DFT results

CuIrO<sub>3</sub> (space group P2/m)
functional: r2SCAN
volume per atom: 11.2 Å^3/atom

SnSe (space group P-3m1)
functional: vdW-DF3-opt2
volume per atom: 30.0 Å^3/atom
measured: SnSe (Fm-3m): volume 27.27 Å³/atom (diffraction)

V<sub>8</sub>WGe (space group I4<sub>1</sub>/a), (231) face
functional: r2SCAN
surface energy per unit area: 2.81 J/m2

Ti2Co3RhIn2 (space group P42/mcm)
functional: r2SCAN
calculated density: 8.67 g cm⁻³
ΔE vs. competing phases: 4 meV/atom
cohesive energy of the solid: 4.62 eV/atom
electronic density of states at the Fermi level N(E<sub>F</sub>): 0.32 per eV per atom

In<sub>2</sub>TeS<sub>5</sub> (space group P1)
functional: the RPA on the volume (on r2SCAN's orbitals)
RPA equilibrium volume: 27.81 Å^3/atom

Ba2Rh5B4 (space group Fmmm)
functional: r2SCAN+DMFT at 600 K with a fixed double counting, paramagnetic
band gap of the paramagnetic state from DMFT: 0.0 eV
DFT+DMFT mass enhancement factor: 1.05
DMFT electronic specific heat coefficient per formula unit: 10.3 mJ/(mol K²)
maximum DMFT instantaneous local moment √⟨m_z²⟩: 1.19 μB
largest long-lived local moment along one axis in paramagnetic DMFT: 0.05 μB

Zr<sub>3</sub>N (space group Im-3)
functional: r2SCAN
remark: the magnetic order is undecided
net magnetic moment μ: 0.12 μB/atom

NbNiSi (space group Pnma)
functional: r2SCAN
net magnetic moment μ: 0.00 μB/atom

CuMgMnGaO<sub>4</sub> (space group I-4), start: HSE06
functional: DFT (HSE06)
HSE06 band gap before the G0W0 quasiparticle correction: 1.45 eV

Ti<sub>2</sub>GeWN<sub>6</sub> (space group P-1)
functional: r2SCAN
volume per atom: 13.2 Å^3/atom

YGa<sub>3</sub>Ge (space group P2<sub>1</sub>/m)
functional: r2SCAN
calculated density: 6.03 g cm⁻³
ΔE vs. competing phases: 83 meV/atom
cohesive energy of the solid: 3.69 eV/atom
electronic density of states at the Fermi level N(E<sub>F</sub>): 0.20 per eV per atom

ScIrS<sub>3</sub> (space group C2/m)
functional: r2SCAN+rVV10
calculated direct band gap: 1.34 eV

MnZr<sub>3</sub>N<sub>5</sub> (space group C2/m)
functional: r2SCAN
maximum local magnetic moment: 3.44 μB
magnetization: 0.00 T
Fermi-level spin polarization magnitude: 0.00 %
energy of the lowest non-ferromagnetic order relative to the ferromagnetic state: -99 meV per magnetic atom

LuRu<sub>2</sub>Sb (space group Fm-3m)
functional: r2SCAN
bulk modulus K: 185 GPa

Li<sub>2</sub>NiMn<sub>2</sub>AlO<sub>8</sub> (space group P2<sub>1</sub>2<sub>1</sub>2<sub>1</sub>)
functional: PBEsol+DMFT at 600 K
share of the density of states projected onto magnetic ions at the poorer gap edge in dynamical mean-field theory (0 if there is no gap or a wide band sets it): 41 %

HfTaMoSe<sub>6</sub> (space group P-1)
functional: r2SCAN+rVV10
volume per atom: 23.0 Å^3/atom

Th<sub>2</sub>ReOs<sub>7</sub>B<sub>8</sub> (space group P1)
functional: r2SCAN
net magnetic moment μ: 0.00 μB/atom

CaCdO<sub>2</sub> (space group R-3m)
functional: r2SCAN+rVV10
bulk modulus K: 135 GPa

ScMg<sub>3</sub>TiSb<sub>4</sub> (space group P6<sub>3</sub>/mmc)
functional: r2SCAN+rVV10
calculated density: 5.08 g cm⁻³
ΔE vs. competing phases: 138 meV/atom
cohesive energy of the solid: 3.38 eV/atom
electronic density of states at the Fermi level N(E<sub>F</sub>): 0.35 per eV per atom

MnCrF<sub>7</sub> (space group C2)
functional: r2SCAN+U+rVV10
remark: the magnetic order is undecided
maximum local magnetic moment: 3.27 μB
magnetization: 0.66 T
energy of the lowest non-ferromagnetic order relative to the ferromagnetic state: 0.0 meV per magnetic atom

SrHfSnS<sub>5</sub> (space group Pbam)
functional: r2SCAN
volume per atom: 24.5 Å^3/atom

Zn<sub>2</sub>ZrGeN<sub>4</sub> (space group Pmn2<sub>1</sub>)
functional: r2SCAN
volume per atom: 12.4 Å^3/atom

YNi<sub>2</sub> (space group Cmcm), (130) face, NSP calculation
functional: r2SCAN
surface energy per unit area: 1.48 J/m2

chalcopyrite MgSiN2 (space group I-42d)
functional: r2SCAN
formation enthalpy: -1.34 eV/atom